crystal	symmetry	system	experiment	method	volume [Å³ per atom]
Cu2 In2 S3 Se1	C2	-	-	PET-MAD-S 1.6+D3(BJ) (machine-learned potential)	21.6
PtNi3GeSi3	Pm	+4.5% biaxial strain in the (010) plane	-	PET-MAD-S 1.6 (machine-learned potential)	13.4
Sr2RuTaO6	P4/mmm	-	-	GGA-PBEsol	12.6
alpha-cristobalite-like CO2	P41212	-	CO2 (Pa-3): volume = 14.82 Å³/atom (150 K, diffraction)	PBE+D3(BJ)	7.7
Co9 Cu5	P3m1	-2.4% biaxial strain in the (0001) plane	-	PET-OMat-S (machine-learned potential)	10.8
O4 Ta1 Y1	P-4m2	at 4 GPa	O4 Ta1 Y1 (P2/c) at ambient pressure: volume = 12.22 Å³/atom (diffraction)	GGA-PBEsol	11.0
Al2 Ga1 O6 Sc1	R32	R32 order with 25% unlike pairs	-	GGA-PBEsol	9.6
Cd1 Hg1 Pb1 S5 Sn2	I4mm	-	-	GGA-PBE	24.1
hcp Cu	-	+1.6% biaxial strain in the (0001) plane	unstrained Cu (Fm-3m): volume = 11.60 Å³/atom (diffraction)	GGA-PBEsol	11.6
Ga1 In1 O3	R-3	-	Ga1 In1 O3 (P63/mmc): volume = 11.42 Å³/atom (diffraction)	GGA-PBE	11.5
O1 S1 Sn1	P213	-	-	GGA-PBEsol	15.7
cubic ScN	-	-	volume = 11.46 Å³/atom (diffraction)	PW91	11.5
BiTaSe4	P-6m2	-3% biaxial strain in the (0001) plane	-	PBE+D3(BJ)	23.1
HfTiCl8	P2	-1.5% uniaxial strain along [001]	-	PBE+D3(BJ)	26.2
GaAlNAs	Pmm2	-	-	rSCAN	16.0
NdMn2Si2	I4/mmm	+2.25% uniaxial strain along [110]	unstrained NdMn2Si2 (I4/mmm): volume = 17.17 Å³/atom (diffraction)	r2SCAN+rVV10	16.6
vacancy-ordered double perovskite Cs2TiCl6	-	-	volume = 29.64 Å³/atom (diffraction)	GGA-PBEsol	29.3
Ga1 In1 S1 Se1	Cm	-	-	DFT-LDA	22.4
Bi4 Se3 Te3	C2	-	-	optB86b-vdW	31.5
Al1 Co8 Ta3	C2/m	at 1.5 GPa	-	PET-OMat-S (machine-learned potential)	12.2
Mg1 N2 Sn1	P3m1	-	-	PBE+D3(BJ)	14.5
Cd3 Se2 Te1	P3m1	-	-	Stillinger-Weber (force field)	29.7
fluorite-type CoSi2	Fm-3m	at 2 GPa	CoSi2 (Fm-3m) at ambient pressure: volume = 12.87 Å³/atom (diffraction)	GGA-PBEsol	12.5
Bi2 Te3	R-3m	-	volume = 33.87 Å³/atom (diffraction)	PET-OMAD-S+D3(BJ) (machine-learned potential)	31.5
Eu2 Ga10 Ni1	I4/mmm	-	-	PBE+U	19.7
Al1 In1 N2	R-3m	-	-	MACE-MPA-0 (machine-learned potential)	10.7
S1 Se1 Zn2	P3m1	+1% biaxial strain in the (0001) plane	-	MACE-MPA-0 (machine-learned potential)	22.3
Ag1 In5 Te8	C2	-	-	PET-OMat-S (machine-learned potential)	37.1
C54 TiSi2	-	at 8 GPa	TiSi2 (Fddd) at ambient pressure: volume = 14.14 Å³/atom (diffraction)	SevenNet-l3i5 (machine-learned potential)	13.5
Eu1 Pd2 Sn2	P4/nmm	-	-	SevenNet-0 (machine-learned potential)	23.4
W3MoO12	P4/mmm	-	-	r2SCAN meta-GGA	13.8
rutile TiO2	-	+1.5% biaxial strain in the (100) plane	unstrained TiO2 (P42/mnm): volume = 10.39 Å³/atom (300 K, diffraction)	GGA-PBEsol	10.5